Calculated properties

When GaBiO$_{2}$S in P4mm is calculated with SevenNet-l3i5+D3(BJ) (machine-learned potential) (remark: without LO-TO splitting), the highest zone-center phonon frequency is 500 cm-1.
When Pd$_{4}$Nb in I4/m is calculated with vdW-DF2 (remark: without LO-TO splitting), the highest zone-center phonon frequency is 173 cm-1.
We ran SevenNet-0 (machine-learned potential) on WPbF$_{6}$ in R$\bar{3}$ (remark: without LO-TO splitting) and found that its highest zone-center phonon frequency is 526 cm-1.
We ran HSE06 on cubic FeBaO$_{3}$ in Pm$\bar{3}$m (+1.2% biaxial strain in the (111) plane) (remark: without LO-TO splitting) and found that its highest zone-center phonon frequency is 440 cm-1.
We ran LDA on TaKF$_{6}$ in Fm$\bar{3}$m (remark: without LO-TO splitting) and found that its highest zone-center phonon frequency is 709 cm-1.
When WFeBa$_{2}$O$_{6}$ double perovskite in Fm$\bar{3}$m is calculated with PBEsol (remark: without LO-TO splitting), the highest zone-center phonon frequency is 747 cm-1.
We ran PBE0 on pyrite-type SiO$_{2}$ (at 3 GPa) (remark: without LO-TO splitting) and found that its highest zone-center phonon frequency is 851 cm-1. As measured, SiO2 (P42/mnm) at ambient pressure has a highest zone-centre phonon of 966.2 cm⁻¹ (Raman).
We ran HISS on RhTeS$_{2}$ in C2/m (+2.4% biaxial strain in the (001) plane) (remark: without LO-TO splitting) and found that its highest zone-center phonon frequency is 378 cm-1.
When GaNiSc$_{2}$ in P4/mmm is calculated with HSE06 (remark: without LO-TO splitting), the highest zone-center phonon frequency is 258 cm-1.
We ran SevenNet-l3i5 (machine-learned potential) on Al$_{4}$Ga$_{3}$InLa$_{2}$ in Amm2 (-1.6% uniaxial strain along [001]) (remark: without LO-TO splitting) and found that its highest zone-center phonon frequency is 275 cm-1.
When Al2NP in Pmc21 is calculated with r2SCAN (remark: without LO-TO splitting), the highest zone-center phonon frequency is 673 cm-1.
When Sb$_{4}$O$_{2}$S$_{2}$TeSe in Cm (-1% uniaxial strain along [010]) is calculated with r2SCAN+D3(BJ) (remark: without LO-TO splitting), the highest zone-center phonon frequency is 610 cm-1.
We ran r2SCAN+D3(BJ) on AsSCl in P3m1 (on the lattice of SbSCl) (remark: without LO-TO splitting) and found that its highest zone-center phonon frequency is 281 cm-1.
We ran PBEsol on BiTaO$_{5}$ in P4/n (remark: without LO-TO splitting) and found that its highest zone-center phonon frequency is 769 cm-1.
We ran SOGGA on Nb$_{2}$SrBaO$_{6}$ in Fm$\bar{3}$m (at 7.5 GPa) (remark: without LO-TO splitting) and found that its highest zone-center phonon frequency is 800 cm-1.
When InZnIrBa in R3m is calculated with PET-OMAD-S (machine-learned potential) (remark: without LO-TO splitting), the highest zone-center phonon frequency is 197 cm-1.
When In$_{4}$PBi$_{3}$ in P$\bar{4}$3m is calculated with PBEsol (remark: without LO-TO splitting), the highest zone-center phonon frequency is 261 cm-1.
We ran PBEsol on Ag2O3 in Fdd2 (remark: without LO-TO splitting) and found that its highest zone-center phonon frequency is 577 cm-1.
When AlAg$_{2}$Sr in R$\bar{3}$m is calculated with optB88-vdW (remark: without LO-TO splitting), the highest zone-center phonon frequency is 238 cm-1.
When AlYCO in R$\bar{3}$m is calculated with SevenNet-l3i5+D3(BJ) (machine-learned potential) (remark: without LO-TO splitting), the highest zone-center phonon frequency is 716 cm-1.
We ran HSE06 on GaCd$_{2}$LiS$_{4}$ in I$\bar{4}$2m (+1.5% biaxial strain in the (001) plane) (remark: without LO-TO splitting) and found that its highest zone-center phonon frequency is 340 cm-1.
We ran HISS on ZnMgLa$_{2}$N in P4/mmm (remark: without LO-TO splitting) and found that its highest zone-center phonon frequency is 512 cm-1.
We ran PBEsol on CsCo2P2 in I4/mmm (-1.6% uniaxial strain along [001]) (remark: without LO-TO splitting) and found that its highest zone-center phonon frequency is 400 cm-1.
We ran MACE-MPA-0 (machine-learned potential) on TiCu2Pt in P4mm (remark: without LO-TO splitting) and found that its highest zone-center phonon frequency is 238 cm-1.
We ran GFN1-xTB (tight binding) on GaAs (+1.5% shear strain between [110] and [001]) (remark: without LO-TO splitting) and found that its highest zone-center phonon frequency is 216 cm-1. As measured, unstrained GaAs (F-43m) has a highest zone-centre phonon of 268.2 cm⁻¹ (far-infrared ellipsometry).
We ran HISS on Pd2AuZn3 in P4/mmm (at 2.5 GPa) (remark: without LO-TO splitting) and found that its highest zone-center phonon frequency is 207 cm-1.
We ran PBEsol on Co$_{2}$MnMg in P4/mmm (-2.25% biaxial strain in the (001) plane) (remark: without LO-TO splitting) and found that its highest zone-center phonon frequency is 307 cm-1.
We ran PBEsol on MgCd$_{3}$S$_{3}$Te in R3m (remark: without LO-TO splitting) and found that its highest zone-center phonon frequency is 316 cm-1.
We ran PBEsol on NiAs-type PtSn in P63/mmc (+1.5% biaxial strain in the (0001) plane, other dimensions held) (remark: without LO-TO splitting) and found that its highest zone-center phonon frequency is 185 cm-1.
When CsAgMgTe2 in I-4m2 is calculated with PBEsol+D3(BJ)-ATM (remark: without LO-TO splitting), the highest zone-center phonon frequency is 262 cm-1.
When MoN in P6$_{3}$/mmc (-2.4% biaxial strain in the (10-10) plane) is calculated with r2SCAN (remark: without LO-TO splitting), the highest zone-center phonon frequency is 651 cm-1.
When AlGaLi$_{2}$O$_{4}$ in I$\bar{4}$ is calculated with LDA (remark: without LO-TO splitting), the highest zone-center phonon frequency is 737 cm-1.